| Compound | Symmetry | Case | Method | Result | measured |
|---|---|---|---|---|---|
| rhombohedral ZnSiN$_{2}$ | R3m | - | LDA | conduction-band effective mass 0.45 m_e | - |
| rutile-type ZnF$_{2}$ | - | +2.4% biaxial strain in the (001) plane | PBE | V/N 13 A^3/atom | unstrained ZnF2 (P42/mnm): volume = 11.56 Å³/atom (293 K, diffraction) |
| orthorhombic WNbCSi | Pmm2 | - | PBE | V/N 14 A^3/atom | - |
| tetragonal CuBa$_{2}$Cl$_{4}$I$_{2}$ | I4/mmm | - | PBEsol | calculated energy gap 0.0 eV | - |
| orthorhombic intermetallic Ni$_{3}$Au$_{3}$Sn$_{2}$ | Pmm2 | - | PBE | average DOS within approximately ±0.2 eV of the Fermi level 0.583 states/eV per atom | - |
| trigonal lithium mercury nickel fluoride (LiHgNiF$_{6}$) | P$\bar{3}$1c | - | PBE+U | E$_{form}$ -2.2 eV per atom | - |
| rhombohedral cadmium zirconium oxide (CdZrO$_{3}$) | R3c | -0.5% biaxial strain in the (10-10) plane | HSE06@PBE | calculated E$_{g}$ (direct) 4.166 eV | - |
| monoclinic intermetallic Ru$_{3}$Ga$_{4}$ | C2/m | -1% biaxial strain in the (100) plane | PBEsol | longest Ga bond length in the first coordination shell 2.928 angstrom; perpendicular strain ε$_{⊥}$ along the (100) normal 1.438 % | - |
| monoclinic copper gallium tungsten oxide (CuGaW$_{2}$O$_{8}$) | P2 | -1% uniaxial strain along [100] | PBE | longest O bond length in the first coordination shell 2.244 angstrom; mean lateral strain ε$_{lat}$ 0.298 % | - |
| rhombohedral Al$_{2}$AsSb | R3m | - | MACE-MPA-0+D3(BJ) (machine-learned potential) | incompressibility 70 GPa | - |
| tetragonal FeSr$_{2}$O$_{3}$Cl | P4/nmm | -1.5% uniaxial strain along [110] | PET-OMat-S (machine-learned potential) | V/N 16 A^3/atom | unstrained FeSr2O3Cl (P4/nmm): volume = 15.72 Å³/atom (diffraction) |
| VOBr | - | sheet | BLYP | magnetic moment 0.7 μB per atom | - |
| trigonal aluminum indium gallium arsenide (AlIn$_{2}$Ga$_{3}$As$_{6}$) | P31m | +3% shear strain between [11-20] and [0001] | CHGNet 0.3.0+D3(BJ) (machine-learned potential) | strain energy per atom 0.248 meV per atom; shearing stress 0.159 GPa | - |
| wurtzite CuCl | - | - | PBE | V/N 20 A^3/atom | volume = 21.25 Å³/atom (diffraction) |
| trigonal tin silicide (SnSi$_{5}$) | P3m1 | - | PET-OMat-S (machine-learned potential) | single-crystal elastic constant C44 41.91 GPa | - |
| hexagonal intermetallic Cr$_{3}$Fe$_{3}$Sn$_{2}$ | P$\bar{6}$m2 | +2% uniaxial strain along [0001] | vdW-DF-cx | magnetic moment 0.9 μB per atom | - |